Calculated properties

formula & measured & theory & volume [Å³/atom] \\
\hline
2H-ZnS & volume 19.81 Å³/atom (diffraction) & PBEsol & 19.2 \\